Simulation summary

Q: What does PET-OMat-S (machine-learned potential) give for the lanthanum manganese silicide LaMnSi2 [#63]?
A: The volume is 19 Å³ per atom.
Experimentally, it has a volume of 18.86 Å³/atom (293 K, diffraction).

Task: estimate the GGA-PBEsol result for Ge3Si3N8 [Pm] (-0.5% biaxial strain in the (100) plane).
Answer: mean electron mass 0.38 electron masses

Task: estimate the GGA-PBEsol result for ordered Zr0.25Ti0.75O2 [#8] (+3% biaxial strain parallel to (010)).
Answer: longest distance from Ti to its first shell of neighbours 2.214 Å and strain normal to the (010) plane -2.391 %

Task: estimate the GGA-PBE result for TaZrCN [#160] (biaxially strained by +4.5% in the (0001) plane, cell otherwise fixed).
Answer: density of states within about 0.2 eV of the Fermi level 0.350 states/eV per atom, mean Fermi velocity 6.665 10⁵ m/s, energy relative to the unstrained cell 86.66 meV/atom and mean in-plane stress, positive in tension 23.99 GPa

Task: estimate the GGA-PBE result for the titanium tantalum niobium carbide TiTa2NbC4 [#10] (+0.8% strain applied along the [010] axis).
Answer: longest distance from C to its first shell of neighbours 2.239 Å and mean transverse strain -0.171 %

Q: What does PBE+D3(BJ) give for VPtS4 [P2/m] (at 0.5 GPa)?
A: The net moment is 0.2 μB per atom.

Task: estimate the MACE-MPA-0 (machine-learned potential) result for the titanium cobalt nickel silicide Ti4CoNi3Si4 [#6] (+1% biaxial strain parallel to (001)).
Answer: energy relative to the unstrained cell 2.085 meV/atom and mean in-plane stress, positive in tension 2.494 GPa

Task: estimate the GGA-PBEsol result for InF3 [Pm-3m] (-3.6% biaxial strain in the (001) plane).
Answer: volume 17 Å³ per atom
In experiments on unstrained InF3 (R-3c), the volume is 15.19 Å³/atom (diffraction).

Task: estimate the GGA-PBEsol result for PdIn [Pm-3m] (at 9 GPa).
Answer: density of states within about 0.2 eV of the Fermi level 0.313 states/eV per atom, mean Fermi velocity 10.80 10⁵ m/s and melting point 1775 K
Measurements on PdIn (Pm-3m) at ambient pressure find a melting point of 1558 K.

Q: What does MACE-MPA-0 (machine-learned potential) give for the platinum nickel silicide PtNiSi2 [#31] (+4.5% biaxial strain parallel to (010))?
A: The volume is 15 Å³ per atom.

Task: estimate the GGA-PBE result for Pb4Zn2SeTe5 [Pm] (+1% uniaxial strain along [100]) (remark: doubtful).
Answer: mean electron mass 0.33 electron masses

Q: What does DFT-LDA give for ordered InP0.6As0.4 [#119]?
A: The volume is 26 Å³ per atom.

Task: estimate the TPSS result for rock-salt HfC [#225] (remark: without LO-TO splitting).
Answer: top optical phonon 440 cm⁻¹

Task: estimate the GGA-PBEsol result for rock-salt TiN [#225] (biaxially strained by +3% in the (110) plane, cell otherwise fixed) (remark: without LO-TO splitting).
Answer: top optical phonon 488 cm⁻¹

Task: estimate the PBE+U result for the calcium gadolinium cobalt oxide Ca3GdCoO6 [#167].
Answer: lattice constant a 9.312 Å and lattice constant c 11.09 Å

Task: estimate the GGA-PBE result for the strontium zirconium lead oxide Sr2ZrPbO6 [#123].
Answer: volume 15 Å³ per atom